Simulation summary

At the DFT-r2SCAN level, HfIn2LaBa4O10 [P4/mmm] shows a mean atomic volume of 17 Å^3/atom. According to DFT-HSE06, ZnOHF [Pnma] has a mean atomic volume of 10 Å^3/atom. When it is measured, the volume is 9.38 Å³/atom (diffraction). According to DFT-r2SCAN, MoWS4 [Pmn21] has an E_form of -0.9 eV per atom. At the DFT-r2SCAN level, CdIn3GeN5 [P2221] shows a calculated E_g of 0.2 eV.